DFT results

## Al20LaV2 (#227)
B3LYP results
a: 14.657 Å
experiment: a = 14.623 Å (293 K, diffraction)

## C15 LaRh2 (Fd-3m)
vdW-DF3-opt2 results
a: 7.632 Å
experiment: a = 7.64 Å (C15 Cu2Mg type)

## A15 GaMo3 (#223)
PBE results
a: 4.964 Å
experiment: a = 4.943 Å (β-W type)

## ZrSeS (P3m1)
LDA results
a: 3.646 Å
unit-cell parameter c: 5.817 Å